{"formula": "Sr₂CoN₂O₈", "sg": "C2/m", "xc": "DFT (PBEsol)", "net moment [μB per atom]": 0.08}
{"formula": "Zr₄C₃O", "sg": "R-3m", "xc": "HSE06 hybrid DFT", "calculated band gap [eV]": 0.00}
{"formula": "AuPd4", "sg": "R-3m", "xc": "PET-OMat-S (machine-learned potential)", "elastic Debye temperature [K]": 227.5}
{"formula": "Ca₃SiO", "sg": "Pnma", "case": "+1% biaxial strain in the (010) plane", "xc": "HSE06 hybrid DFT", "lattice constant a [Å]": 6.721, "lattice constant b [Å]": 9.377, "lattice constant c [Å]": 6.741, "density [g/cm³]": 2.569, "mean distance to the nearest neighbour [Å]": 2.521, "shortest distance from O to its first shell of neighbours [Å]": 2.359, "lab value": "Ca3SiO (Pnma): a = 6.666, b = 9.426, c = 6.676 Å (diffraction, on the paper's own axes)"}